With PW91, we obtain for cubic spinel zinc indate a calculated band gap of 1.36 eV.
With optB86b-vdW, we obtain for tetragonal rutile tin(IV) oxide (+1.5% (001) biaxial strain) a hole mass (harmonic mean over directions) of 1.464 m_e, an energy relative to the unstrained cell of 4.398 meV/atom and a mean in-plane stress, positive in tension of 4.030 GPa.
With MEAM (force field), we obtain for vanadium metal (Im-3m, No. 229) (+0.75% (110) biaxial strain) a volume of 14.0 Å³ per atom. Measurements on unstrained V (Im-3m) find a volume of 13.78 Å³/atom (diffraction).
With DFT (PBEsol), we obtain for B3N2As (I-4m2, No. 119) (-1.6% (001) biaxial strain) a volume of 7.9 Å³ per atom.
With DFT (r2SCAN), we obtain for NbTi2C3 (P-3m1) a density of states within about 0.2 eV of the Fermi level of 0.261 states/eV per atom, a Drude plasma energy (mean over directions) of 5.046 eV, a Drude plasma energy (in the basal plane) of 4.945 eV, a Drude plasma energy (along c) of 5.243 eV, a resistivity times mean free path, ρλ (mean over directions) of 12.63 10⁻¹⁶ Ω m² and a resistivity times mean free path, ρλ (in the basal plane) of 13.23 10⁻¹⁶ Ω m².
With DFT (r2SCAN), we obtain for NiCuGa (P3m1, No. 156) a bulk modulus of 147 GPa.
Calculations on ordered Ge0.5Si0.5C (P-4m2, No. 115) with DFT (r2SCAN) yield a volume of 11.1 Å³ per atom.
Calculations on Ca2SeO (P4/mmm, No. 123) with DFT (PBEsol) yield an elastic Debye temperature of 432.6 K.